## Co4MnNi4, (100) slab, ~11 Å thick, indexed on the ordered crystal's axes
PBEsol results
net magnetic moment: 1.35 μB per atom

## CsGdTe4 [P4/nbm, no. 125], (100) slab, film thickness 10.2 Å
HISS results
net magnetic moment: 1.17 μB per atom

## Al3Co2Cu [P4/mmm, no. 123], (110) slab, film thickness 10.0 Å
SOGGA results
net magnetic moment: 0.12 μB per atom

## VRuCoGa [P4mm]
r2SCAN results
net magnetic moment: 0.29 μB per atom
expt.: VRuCoGa (alloy, Pm-3m): saturation moment per atom 0.21 μB (5 K, VSM magnetisation isotherm up to 40 kOe)

## FeCo4Ni8 [C2/m], (100) surface, 11.6 Å film
HSE06 results
remark: doubtful: the cells may be in different spin or electronic states, so their differences needn't come from the stated change
net magnetic moment: 1.32 μB per atom

## Ag2Ni3Rh [P1, no. 1]
HSE06 results
remark: doubtful: the cells may differ in a second way, such as a distortion that only some of them made, so their differences needn't come from the stated change
net magnetic moment: 0.58 μB per atom

## Fe2InNb [Fm-3m, no. 225], (110) slab, film thickness 4.3 Å
LDA results
net magnetic moment: 0.75 μB per atom

## iron monoaluminide (FeAl) [Imma, no. 74]
LDA results
net magnetic moment: 0.84 μB per atom

## potassium tetrafluoronickelate (K2NiF4) [I4/mmm, no. 139], (001) slab, film thickness 6.5 Å
r2SCAN results
remark: not the ground state
net magnetic moment: 0.29 μB per atom

## Cu3Ga2Pd4, (10-10) slab, roughly 7 angstroms thick, using the ordered phase's crystallographic axes, outermost copper atoms replaced by manganese
r2SCAN results
net magnetic moment: 0.52 μB per atom

## Fe5Ni6Ge [Immm], (001) surface, 10.5 Å film
HSE06 results
remark: doubtful: the cells may be in different spin or electronic states, so their differences needn't come from the stated change
net magnetic moment: 1.58 μB per atom

## FePt4Zn [P4/mmm, no. 123], (101) slab, film thickness 10.6 Å
HSE06 results
remark: doubtful: the cells may be in different spin or electronic states, so their differences needn't come from the stated change
net magnetic moment: 0.72 μB per atom